According to HSEsol, CaB3O3(OH)5·4H2O in P21/c has a formation energy of -1.7 eV/atom.

According to DFT (PBEsol), YAuGe in P6₃mc, #186 has a formation energy of -0.9 eV/atom.

At the DFT (PBE) level, 1:2 ordered perovskite barium magnesium niobium oxide shows a formation energy of -2.9 eV/atom.

According to HSEsol, rubidium tetrachloroaurate(III) in C2/c, #15 has a formation energy of -1.0 eV/atom. When RbAuCl4 (C2/c) is measured, the formation enthalpy is -614 kJ/mol (isoperibol solution calorimetry).

At the PBE0 level, α-alane (aluminium hydride) shows a formation energy of 0.0 eV/atom. Experiment gives it a formation enthalpy of -11.4 kJ/mol (by calorimetry).

According to MACE-MPA-0 (a learned potential that was trained on PBE), at its own relaxed structure and not DFT's, rutile stannic oxide has a formation energy of -1.6 eV/atom. Experiment gives SnO2 (P42/mnm) a formation enthalpy of -138.1 kcal/mol (291 K).

According to r2SCAN meta-GGA, KAsSe₂ in Cc, #9 has a formation energy of -0.7 eV/atom.

According to rVV10, Ruddlesden-Popper distrontium titanate has a formation energy of -3.3 eV/atom. Experiment gives it a formation enthalpy of -2288 kJ/mol, or -3.387 eV/atom (298 K, Kubaschewski's thermochemical tables).

According to vdW-DF2, cubic caesium silver indium chloride has a formation energy of -1.6 eV/atom.

At the B3LYP level, EuCdGeSe4 in Ama2 shows a formation energy of -1.0 eV/atom.

According to PET-OMat (a learned potential that was trained on PBE), at its own relaxed structure and not DFT's, Mn5Si3-type Zr₅Si₃ in P6₃/mcm, #193 has a formation energy of -0.8 eV/atom. As measured, it has a formation enthalpy of -0.797 eV/atom (298 K).

At the r²SCAN+rVV10 level, beta-ferrous sulphate shows a formation energy of -1.5 eV/atom. Experiment gives FeSO4 (phase not stated) a formation enthalpy of -928.4 kJ/mol (298 K).